[PBE] rock-salt KI: volume = 46.3 Å³ per atom [observed: volume = 44.09 Å³/atom (diffraction)]
[PET-OMat-S (machine-learned potential)] mercury bismuth chloride (Hg₂BiCl) (R3m, rhombohedral): volume = 38.8 Å³ per atom
[PET-OMat-S (machine-learned potential)] Cs₂YAsSe (P6̄m2, hexagonal) (remark: doubtful: it relaxed to a cell whose proportions differ from the given one's by over 8%): volume = 49.3 Å³ per atom
[PBEsol] HfTiTa2Nb2C6 (P3m1), +1.2% uniaxial strain along [0001]: volume = 11.1 Å³ per atom
[optB86b-vdW] GeSi3 (R3m): volume = 20.9 Å³ per atom
[PET-OMat-S+D3(BJ) (machine-learned potential)] ordered Hg₀.₅Cd₀.₅CO₃ (R3̄, rhombohedral), (0001)-plane biaxial strain: +4.5%: volume = 12.4 Å³ per atom
[PET-MAD-S 1.6+D3(BJ) (machine-learned potential)] ZrGeTe₄ (Cmc2₁, orthorhombic), -3.6% strain applied along the [001] axis: volume = 29.2 Å³ per atom [observed: unstrained ZrGeTe4 (Cmc21): volume = 29.04 Å³/atom (150 K, diffraction)]
[PET-OMat-S (machine-learned potential)] lanthanum iridium silicide (LaIr₃Si₂) (P6/mmm, hexagonal): volume = 17.1 Å³ per atom
[GFN1-xTB (tight binding)] Co2Ni2GeSi3 (Pm): volume = 12.9 Å³ per atom
[GFN1-xTB (tight binding)] ordered In₀.₅Ga₀.₅P (Pmn2₁, orthorhombic): volume = 24.0 Å³ per atom
[PBE] iridium platinum silicide (IrPt₃Si₄) (Pm, monoclinic): volume = 15.1 Å³ per atom
[PBE] TaSiC₂ (Pm, monoclinic), -1.5% strain applied along the [001] axis: volume = 12.3 Å³ per atom
[PBEsol] PbCuPF (P4/mmm, tetragonal): volume = 18.4 Å³ per atom
[PBE] ZrSi₅N₈ (Pm, monoclinic), (100)-plane biaxial strain: -1.6%: volume = 11.5 Å³ per atom
[PBE+D3(BJ)] bismuth aluminum sulfide (BiAlS₃) (R3c, rhombohedral): volume = 21.0 Å³ per atom
[r2SCAN] ordered In₀.₆Al₀.₄Sb (C2, monoclinic): volume = 32.7 Å³ per atom